First-principles data

According to GGA-PBEsol, plumbous fluoride (space group Fm-3m, #225) (remark: doubtful) has a hole mass (harmonic mean over directions) of 4.838 m_e. At the PET-OMAD-S (machine-learned potential) level, HfTaCu2 (space group P-6m2) shows a lowest optical phonon at the zone centre (negative if imaginary) of 47.53 cm⁻¹. According to PBEsol on HSE06 bands + spin-orbit coupling, zinc-blende CdS (space group F-43m) has an electron mobility at 300 K (mean over directions) of 384.4 cm²/(V s), an electron mobility at 300 K (in the strained plane, on average) of 384.4 cm²/(V s), an electron mobility at 300 K (normal to the strained plane) of 384.4 cm²/(V s), a hole mobility at 300 K (mean over directions) of 29.28 cm²/(V s), a hole mobility at 300 K (in the strained plane, on average) of 29.28 cm²/(V s) and a hole mobility at 300 K (normal to the strained plane) of 29.28 cm²/(V s). Measurements on it find an electron mobility of 20 cm²/(V s) (sphalerite). Measurements on CdS (wurtzite, P63mc) find a hole mobility of 50 cm²/(V s) (300 K). At the r²SCAN level, hexagonal close-packed osmium (at 1.5 GPa) shows a theoretical band gap of 0.00 eV. In the lab, Os (P63/mmc) at ambient pressure shows a band gap of 0 eV (a metal, no gap). At the GW (G0W0 from PBE) level, zinc-blende ZnS (space group F-43m, #216) (at 6 GPa) shows a theoretical smallest direct gap of 3.685 eV. Experiment gives ZnS (zincblende, F-43m) at ambient pressure a band gap of 3.7 eV (300 K). According to GGA-PBEsol, fcc elemental potassium has a density of 0.915 g/cm³. In experiments on K (Im-3m), the density is 0.87 g/cm³ (288 to 293 K). At the GGA-PBEsol level, L12 PdAu3 (space group Pm-3m) shows a transverse speed of sound in a polycrystal of 1.272 km/s and an elastic Debye temperature of 169.5 K. At the GGA-PBEsol level, layered LiCoO2 (space group R-3m) shows an elastic constant C44 of 62.98 GPa, a Poisson's ratio (Hill average) of 0.259, a longitudinal speed of sound in a polycrystal of 7.420 km/s, a transverse speed of sound in a polycrystal of 4.230 km/s and an elastic Debye temperature of 703.0 K. Measurements on it find a Poisson's ratio of 0.24 (pulse-echo ultrasound), a longitudinal speed of sound of 6.96 km/s (roughly, at 95% of full density, by pulse-echo ultrasound, on a textured polycrystal) and a transverse speed of sound of 4.088 km/s (polycrystal, 95% dense, ultrasonic pulse-echo). At the GGA-PBE level, beta-PbO2 (space group P42/mnm) shows a volume of 14.7 Å³/atom. When it is measured, the volume is 13.88 Å³/atom (diffraction). According to GGA-PBEsol, K2PdBr4 (space group P4/mmm) (remark: without LO-TO splitting) has a highest zone-center phonon of 258 cm-1. In experiments on it, the highest zone-centre phonon is 260 cm⁻¹ (vibrational spectroscopy). According to PET-OMAD-S (machine-learned potential), face-centered cubic elemental rhodium (at 10 GPa) has a longitudinal speed of sound in a polycrystal of 6.925 km/s, a transverse speed of sound in a polycrystal of 3.945 km/s and an elastic Debye temperature of 554.6 K. When Rh (Fm-3m) at ambient pressure is measured, the transverse speed of sound is 3470 m/s and the Debye temperature is 480 K (low-temperature value). When Rh (fcc, Fm-3m) at ambient pressure is measured, the longitudinal speed of sound is 6194 m/s. At the GGA-PBEsol level, Al2SbAs (space group P-4m2) shows a bulk modulus of 62 GPa. According to r²SCAN+rVV10, ScIn3 (space group Pm-3m) (on the lattice of LaIn3) has a mean Fermi velocity of 6.343 10⁵ m/s. According to GGA-PBEsol, HfNbSi (space group P3m1, #156) has a theoretical band gap of 0.00 eV. According to GGA-PBEsol, ordered W0.5Mo0.5N (space group P-6m2, #187) (in the unit cell of TiMoN2) has a density of states within about 0.2 eV of the Fermi level of 0.473 states/eV per atom, a mean Fermi velocity of 6.672 10⁵ m/s, a Drude plasma energy (mean over directions) of 7.994 eV, a Drude plasma energy (in the basal plane) of 7.468 eV, a Drude plasma energy (along c) of 8.955 eV and a resistivity times mean free path, ρλ (mean over directions) of 5.494 10⁻¹⁶ Ω m². According to GGA-PBEsol, Mo3Ta (space group Cmmm, #65) has a density of states within about 0.2 eV of the Fermi level of 0.459 states/eV per atom, a mean Fermi velocity of 7.007 10⁵ m/s, a shear modulus (Hill average) of 114.5 GPa, a Young's modulus (Hill average) of 300.1 GPa, a Poisson's ratio (Hill average) of 0.310 and a longitudinal speed of sound in a polycrystal of 5.823 km/s. According to PBE0, Ge5Si (space group P3m1) has a theoretical band gap of 1.65 eV. According to GGA-PBE, lanthanum oxytelluride (space group I4/mmm, #139) has a theoretical band gap of 2.08 eV. According to GFN1-xTB (tight binding), ordered Sn0.25Si0.75 (space group P3m1, #156) ((0001) plane strained biaxially by -2%) has a volume of 23.5 Å³/atom. According to PET-OMAD-S (machine-learned potential), Zr3ScN4 (space group Pm-3m) has a formation energy of -2.04 eV/atom. At the Tersoff (force field) level, ordered Ge0.25Si0.75 (space group P3m1, #156) ((0001) plane strained biaxially by -2%) shows an energy relative to the unstrained cell of 11.01 meV/atom and a mean in-plane stress, positive in tension of -4.372 GPa. At the GGA-PBEsol level, Ga2GeLi (space group Fm-3m, #225) (remark: doubtful: the cell is unstable against strain in DFT) shows an elastic constant C11 of 26.34 GPa, an elastic constant C12 of 61.95 GPa and an elastic constant C44 of 8.63 GPa. At the r²SCAN level, hexagonal close-packed lutecium shows a volume of 29.0 Å³/atom. Experiment gives Lu (P63/mmc) a volume of 29.69 Å³/atom (diffraction). According to PET-OMat-S (machine-learned potential), CaF2-type platinum dialuminide (remark: without LO-TO splitting) has a highest zone-center phonon of 269 cm-1.